First-principles data

compound & symmetry & case & expt. & functional & remark & highest zone-center phonon [cm⁻¹] \\
\hline
TiMoGeC$_{3}$ & No. 156 & - & - & PBEsol & without LO-TO splitting & 784 \\
delafossite copper(I) gallium oxide & - & uniaxial strain ε = +0.8% along [0001] & unstrained CuGaO2 (rhombohedral delafossite, R-3m): highest zone-centre phonon 729 cm⁻¹ (Raman spectroscopy) & LDA & without LO-TO splitting & 720 \\
SiRu$_{2}$O$_{6}$ & No. 162 & - & - & HSE06 & doubtful; without LO-TO splitting & 827 \\
Pt3InSb & P-6m2 & - & - & PBEsol & without LO-TO splitting & 209 \\
MgHgSn$_{2}$As$_{3}$P & No. 1 & biaxial ε$_{∥}$ = +1.5%, (001) plane & - & PBEsol & without LO-TO splitting & 332 \\
Cu$_{2}$InGaTe$_{4}$ & No. 121 & biaxial ε$_{∥}$ = +1.5%, (001) plane & - & r2SCAN & without LO-TO splitting & 208 \\
zinc fluorozirconate & No. 148 & uniaxial strain ε = -1.6% along [0001] & - & PBEsol & without LO-TO splitting & 655 \\
In$_{3}$Al$_{2}$P$_{3}$As$_{2}$ & No. 44 & (001)-plane biaxial strain: +2%, cell clamped out of plane & - & GFN1-xTB (tight binding) & without LO-TO splitting & 357 \\
zinc blende gallium mononitride & No. 216 & 8 GPa & GaN (F-43m) at ambient pressure: highest zone-centre phonon 552 cm⁻¹ & GFN1-xTB (tight binding) & without LO-TO splitting & 456 \\
CdIn$_{2}$PbCl$_{6}$ & No. 146 & - & - & PBEsol & without LO-TO splitting & 257 \\
Al$_{3}$GaN$_{2}$As$_{2}$ & No. 38 & - & - & PBEsol & without LO-TO splitting & 574 \\
WCu$_{4}$ & No. 166 & - & - & PBEsol & without LO-TO splitting & 254 \\
ZrTiNi$_{2}$Ge$_{4}$ & No. 99 & 20 GPa & - & r2SCAN & without LO-TO splitting & 327 \\
In2HfBr2I4 & C2/m & - & - & PET-OMat-S (machine-learned potential) & without LO-TO splitting & 192 \\
MgTi2O4 & Fd-3m & +1% biaxial strain in the (110) plane & - & r2SCAN & without LO-TO splitting & 640 \\
3C-carborundum & No. 216 & biaxial ε$_{∥}$ = +1%, (110) plane & unstrained SiC (3C (zinc blende), F-43m): highest zone-centre phonon 797.5 cm⁻¹ (292 K, FTIR reflectance) & r2SCAN & without LO-TO splitting & 791 \\
Ga$_{2}$Al$_{2}$As$_{3}$Sb & No. 35 & - & - & MACE-MPA-0 (machine-learned potential) & without LO-TO splitting & 318 \\
YLuPBiO$_{8}$ & No. 119 & - & - & PBEsol & without LO-TO splitting & 994 \\
VRh & Pmma & - & - & SevenNet-l3i5 (machine-learned potential) & without LO-TO splitting & 218 \\
epsilon1-tricopper germanide & - & uniaxial strain ε = -0.5% along [001] & - & r2SCAN & without LO-TO splitting & 240 \\
Li$_{2}$CdI$_{4}$ & No. 121 & - & - & HSE06 & without LO-TO splitting & 279 \\
Co2Ni3Ag & P4/mmm & -0.75% biaxial strain in the (001) plane & - & SevenNet-0 (machine-learned potential) & without LO-TO splitting & 269 \\
ScPtLi2 & P4/mmm & at 10 GPa & - & r2SCAN & without LO-TO splitting & 484 \\
AlNbO4 & F-43m & - & - & HSE06 & without LO-TO splitting & 1065 \\